crystal; space group; case; method; remark; result; experiment
Co2P2Sr; I4/mmm; -; GGA-PBEsol; -; "lattice constant a 3.728 Å; lattice constant c 11.44 Å; density 5.584 g/cm³; mean distance to the nearest neighbour 2.380 Å"; a = 3.794, c = 11.61 Å (ThCr2Si2 type)
SnWTe8; P422; -; GGA-PBEsol; -; "density 6.760 g/cm³; mean distance to the nearest neighbour 2.853 Å; lattice constant a 6.448 Å; lattice constant c 7.817 Å; mean distance from the Sn site to its 8 nearest neighbours 3.200 Å"; -
SrZrO3; Pm-3m; at 5 GPa; DFT-LDA; -; calculated band gap 3.33 eV; -
hexagonal PtSn; -; ε = +2% along [1-100], all other strain components zero; MACE-MPA-0 (machine-learned potential); -; "energy relative to the unstrained cell 3.969 meV/atom; uniaxial stress, positive in tension 2.996 GPa"; -
AgCuLiTe2; C2/m; -; GGA-PBE; -; density of states within about 0.2 eV of the Fermi level 0.355 states/eV per atom; -
Hf4Si6Ta5V; P3; -; DFT-LDA; doubtful: it includes the strain energy of another functional's geometry; energy of formation -0.64 eV per atom; -
hexagonal WO3; P6/mmm; -; GGA-PBE; -; calculated band gap 0.48 eV; WO3 (hexagonal, P6/mmm): optical gap 3.17 eV (nanostructure, hydrothermal nanosheet film grown with 20% ethanol, UV-Vis Tauc plot)
AlCu2InO4; P-3m1; +2% equibiaxial strain in (10-10); GGA-PBEsol; -; volume 12.0 Å³ per atom; -
Sr2TiSnO6; P4/m; -; PW91; -; calculated band gap 2.53 eV; -
C7GeSi8; Pm; -; r²SCAN; -; density of states within about 0.4 eV of the Fermi level 0.072 states/eV per atom; -
Ba3Hf2O9Zr; P4/mmm; -3% [001] uniaxial strain; revPBE; -; mean electron mass 0.49 electron masses; -
β-gallium(II) sulfide; -; +3% equibiaxial strain in (0001); PBE+D3(BJ); -; "lattice constant a 3.694 Å; lattice constant c 15.17 Å; density 3.770 g/cm³; mean distance to the nearest neighbour 2.372 Å; shortest distance from Ga to its first shell of neighbours 2.372 Å; longest distance from Ga to its first shell of neighbours 2.451 Å"; "unstrained GaS (2H hexagonal (beta), P63/mmc): a = 3.587, c = 15.504 Å (X-ray diffraction); unstrained GaS (P63/mmc): density 3.86 g/cm³ (298 K)"